Simulation summary

SrNi7Al16O32 (space group C2) was studied in r2SCAN+U, where its shear modulus equals 63 GPa and its tensile modulus equals 171 GPa.
Within r²SCAN, Zr2Ti2Co2Al5 (space group P2/m) is found to have a shear modulus of 74 GPa and a tensile modulus of 184 GPa.
In the lab, Mg3Bi2 (P-3m1) shows a shear modulus of 13.4 GPa (resonant ultrasound spectroscopy) and a Young's modulus of 36 GPa (by resonant ultrasound spectroscopy). Mg3Bi2 (space group Ia-3) was studied in r²SCAN, where its shear modulus equals 18 GPa and its tensile modulus equals 47 GPa.
Within r²SCAN, Ni2Be (space group I4/mmm) is found to have a shear modulus of 106 GPa and a tensile modulus of 272 GPa.
Sc7Pd2Te2 (space group Imm2) was studied in r²SCAN, where its shear modulus equals 34 GPa and its tensile modulus equals 89 GPa.
Within r²SCAN, Mn10Ge3Si3 (space group Amm2) is found to have a shear modulus of 77 GPa and a tensile modulus of 192 GPa.
Ba8Bi5Te (space group I-4) was studied in r2SCAN+rVV10, where its shear modulus equals 16 GPa and its tensile modulus equals 40 GPa.
NiAs-type TiAs (space group P63/mmc) was studied in GGA-PBEsol, where its shear modulus equals 71 GPa and its tensile modulus equals 179 GPa.
B2 AuZn was studied in r²SCAN, where its shear modulus equals 23 GPa and its tensile modulus equals 65 GPa.
Within r²SCAN, Pd6PbBi (space group P4/mmm) is found to have a shear modulus of 42 GPa and a tensile modulus of 115 GPa.
BaCuSn3 (space group I4mm) was studied in r²SCAN, where its shear modulus equals 24.8 GPa and its tensile modulus equals 64.3 GPa.
Within r²SCAN, Pd2Pt8Zn (space group C2/m) is found to have a shear modulus of 68 GPa and a tensile modulus of 186 GPa.
Hg6Tl (space group R-3) was studied in r2SCAN+rVV10, where its shear modulus equals 5 GPa and its tensile modulus equals 14 GPa.
Within r²SCAN, orthorhombic ErNiO3 is found to have a shear modulus of 93 GPa and a tensile modulus of 243 GPa.
Li3Nb4VO12 (space group P1) was studied in r²SCAN, where its shear modulus equals 75 GPa and its tensile modulus equals 189 GPa.
Within r2SCAN+rVV10, TiSe3 (space group P21/m) is found to have a shear modulus of 23 GPa and a tensile modulus of 57 GPa.
Within r2SCAN+U, delafossite AgFeO2 (space group R-3m) is found to have a shear modulus of 41 GPa and a tensile modulus of 112 GPa.
Pr2ZnAl (space group P4/mmm) was studied in r²SCAN, where its shear modulus equals 27 GPa and its tensile modulus equals 70 GPa.
Within r²SCAN, HfZrO (space group Pmn21) is found to have a shear modulus of 111 GPa and a tensile modulus of 274 GPa.
HoPdSn (space group P-62m) was studied in r²SCAN, where its shear modulus equals 49 GPa and its tensile modulus equals 128 GPa.
ScNi2Si2 (space group I4/mmm) was studied in r²SCAN, where its shear modulus equals 68 GPa and its tensile modulus equals 178 GPa.
Within r²SCAN, layered LiMoO2 (space group R-3m) is found to have a shear modulus of 111 GPa and a tensile modulus of 276 GPa.
FeB-type EuCu was studied in r²SCAN, where its shear modulus equals 18 GPa and its tensile modulus equals 46 GPa.
1T-ZrTe2 (space group P-3m1) was studied in r2SCAN+rVV10, where its shear modulus equals 20 GPa and its tensile modulus equals 49 GPa.